Computed values

When the (111) surface plane of L12 GaFe₃ in #221 (4.2 Å thick film) is calculated with PET-OMat-S (machine-learned potential), the surface energy σ is 1.8 J m⁻².
When the (100) surface plane of TiCs₂BrICl₄ in #107 (11.1 Å thick film) is calculated with DFT (r2SCAN) (remark: doubtful: it includes the strain energy of another functional's geometry), the surface energy σ is 0.1 J m⁻².
We ran DFT (PBE) on the (11-20) surface of WC-type MoN in P-6m2 (4.3 Å film) and found that its mean NN distance is 2.091 Å, its film thickness measured between the outermost atomic centers is 2.721 Å and its shortest interatomic contact is 2.063 Å.
When ZnCuNiTi in #99 is calculated with PET-OMat-S (machine-learned potential) (remark: without LO-TO splitting), the highest phonon wavenumber at q = 0 (without LO–TO splitting) is 258 cm^-1.
We ran DFT (PBEsol) on the (100) surface plane of Ni₂LuB₂C in #139 (5.2 Å thick film) and found that its D(E) averaged from about 0.2 eV below to about 0.2 eV above E_F is 0.565 states/eV per atom.
When the (001) surface plane of ordered W₀.₆Mo₀.₄Si₂ in #12 (14.8 Å thick film) is calculated with PET-MAD-S 1.6 (machine-learned potential), the surface energy σ is 2.3 J m⁻².
When the (100) surface plane of NbAs in #109 (8.6 Å thick film) is calculated with rev-vdW-DF2 (remark: doubtful: it includes the strain energy of another functional's geometry), the surface energy σ is 2.5 J m⁻².
We ran PET-OMat-S (machine-learned potential) on Sc2GaAl2N5 in Imm2 and found that its mean atomic volume is 12 Å³ per atom.
We ran DFT (PBEsol) on Hg₄AuAg₃Te₄I₄ in #6 and found that its average distance d_avg from Ag to the 5 nearest atoms is 2.848 Å and its average distance d_avg from Au to the 5 nearest atoms is 2.905 Å.
We ran DFT (PBE) on Li4AlGa3O8 in C2 and found that its average distance d_avg from Al to the 4 nearest atoms is 1.784 Å and its average distance d_avg from Ga to the 4 nearest atoms is 1.870 Å.
Experimentally, CoAl2O4 (Fd-3m) has an ordered moment of 1.9 μB (spinel, for Co, collinear, along [001]). Experimentally, CoAl2O4 (Fd-3m) has a band gap of 3.9 eV (powder, nanostructure, diffuse reflectance). When CoAl2O4 in Fd-3m is calculated with PBE0, the theoretical largest E_g near the Fermi energy is 5.895 eV, the theoretical E_gap (HOMO-LUMO) is 5.895 eV and the maximum local spin moment is 2.501 μ_B.
When the (110) surface of PtPdAuIn in Pmm2 (7.1 Å film) is calculated with vdW-DF2, the work function φ is 4.8 eV.